When V2ReS6 in Cm (under uniaxial strain of +0.75% in the [010] direction) is calculated with HSEsol+SOC, the mean density of states in a window of roughly ±0.2 eV centred on E_F is 0.300 states/eV per atom. When Cs2CaMn2Te4 in C2/m is calculated with PBEsol, the enthalpy of formation is -0.83 eV per atom. We ran r2SCAN+SOC on PdPtB in P2/m (+1.5% biaxial strain in the (001) plane) and found that its mean density of states in a window of roughly ±0.2 eV centred on E_F is 0.275 states/eV per atom. We ran MACE-MPA-0 (machine-learned potential) on KLaSSe in R3m and found that its softest optical mode frequency at q = 0 (negative if unstable) is 82.71 cm⁻¹. When TaZnAl2 in P4/mmm is calculated with MS2, the mean atomic volume is 15.1 Å³/atom. We ran r2SCAN on wurtzite CdTe in P63mc and found that its mean atomic volume is 35.3 Å³/atom. In the lab, CdTe (F-43m) shows a volume of 34.01 Å³/atom (diffraction). We ran LDA on Pt2PdSe6 in P-31m (P-31m ordering, 33% unlike pairs) (remark: doubtful: it includes the strain energy of another functional's geometry) and found that its configurational energy relative to the ordered P-31m structure containing 67% unlike pairs is 5.664 meV/atom. When monoclinic Cu2SiS3 in Cc (under an applied pressure of 5 GPa) is calculated with PBEsol (remark: doubtful), the CBM effective mass is 0.24 m_e. We ran HSE06 on MgTi4Ag2Zn in R-3m and found that its magnetization M is 0.51 μB per atom. When Cr8Ir in I4/mmm is calculated with r2SCAN, the mean density of states in a window of roughly ±0.2 eV centred on E_F is 0.915 states/eV per atom. We ran HSE06 on MnPt5Ga4 in P4/mmm and found that its enthalpy of formation is -0.71 eV per atom. We ran HSE06 on CsRbOsO4 in I-4 and found that its mean atomic volume is 27.8 Å³/atom. We ran r2SCAN on YSc2Si4 in Immm and found that its enthalpy of formation is -0.79 eV per atom. We ran HSE06 on Ca2VInAl2S8 in P-42m and found that its mean atomic volume is 23.1 Å³/atom. We ran PBEsol+U on Li2PbMnCl6 in P-1 (spins up-up-down) and found that its magnetization M is 0.17 μB per atom. We ran PBEsol on UCo3 in R-3m (biaxially strained by +1.5% in the (0001) plane) and found that its a-axis lattice constant is 4.782 Å, its length of lattice vector c is 23.45 Å, its density is 13.35 g/cm3, its nearest-neighbor distance averaged over all atoms is 2.471 Å, its shortest U–neighbor distance in the first coordination shell is 2.746 Å and its longest U–X distance (X = first-shell neighbor) is 3.286 Å. As measured, unstrained UCo3 (PuNi3 type, R-3m) has a = 4.849, c = 24.317 Å (X-ray diffraction). When C29H23OP in Cc (under an applied pressure of 1 GPa) is calculated with PET-OMAD-S+D3(BJ) (machine-learned potential) (remark: without LO-TO splitting), the highest Γ-point phonon frequency is 3137 cm⁻¹. We ran PBEsol on Lu5BiSe4 in Immm (remark: without LO-TO splitting) and found that its highest Γ-point phonon frequency is 195 cm⁻¹. When LiSeAsS in Cm (+0.5% biaxial strain in the (100) plane) is calculated with r2SCAN, the mean atomic volume is 20.8 Å³/atom. When FeB-type ZrGe (biaxially strained by -1.5% in the (001) plane) is calculated with CHGNet 0.3.0 (machine-learned potential), the mean atomic volume is 18.8 Å³/atom. When NbIr2Al3 in P4/mmm is calculated with r2SCAN, the density is 10.67 g/cm3, the nearest-neighbor distance averaged over all atoms is 2.623 Å, the a-axis lattice constant is 2.951 Å, the length of lattice vector c is 9.981 Å and the average distance from the Ir site to its 8 nearest neighbors is 2.583 Å. We ran r2SCAN on GdAu2Li in Fm-3m and found that its max. atomic spin moment m_s is 7.199 Bohr magnetons. When Pb2HfZrO6 in P4/mmm is calculated with MGGAC (remark: doubtful), the CBM effective mass is 0.28 m_e. We ran HSE06+BSE on N in P-1 (+1.5% uniaxial strain along [010]) and found that its binding energy E_b of the lowest-energy direct exciton is 5.933 eV, its energy of the first bright exciton is 7.550 eV and its refractive index at 589 nm including excitonic effects is 1.412. Experimentally, unstrained N2 (solid) has a refractive index of 1.22 (4 K). When C8H6BrN in P-1 is calculated with SOGGA11 (remark: doubtful: it includes the strain energy of another functional's geometry), the enthalpy of formation is 0.06 eV per atom. When WCr4Al in F-43m is calculated with r2SCAN, the enthalpy of formation is 0.13 eV per atom. We ran r2SCAN on Sr2Mg2ZnAu3Ga4 in Cm (remark: doubtful) and found that its mean density of states in a window of roughly ±0.4 eV centred on E_F is 0.320 states/eV per atom. We ran rSCAN on A15 V3Si in Pm-3n (+1.5% shear strain between [110] and [001]) and found that its mean density of states in a window of roughly ±0.2 eV centred on E_F is 1.446 states/eV per atom. When FeNi5 in P4/mmm is calculated with EV93, the magnetization M is 0.97 μB per atom. We ran HISS on CH4N2Se in Pmc21 (+5.4% [100]/[001] shear strain) and found that its CBM effective mass is 1.66 m_e. We ran r2SCAN0 on ZnCuMo2O8 in P-1 and found that its magnetization M is 0.08 μB per atom. When MgCdZn4O6 in P3 (biaxially strained by -3% in the (0001) plane) is calculated with HSE06, the a-axis lattice constant is 5.581 Å, the length of lattice vector c is 5.446 Å, the density is 5.586 g/cm3, the nearest-neighbor distance averaged over all atoms is 1.969 Å, the shortest O–neighbor distance in the first coordination shell is 1.922 Å and the longest O–X distance (X = first-shell neighbor) is 2.202 Å.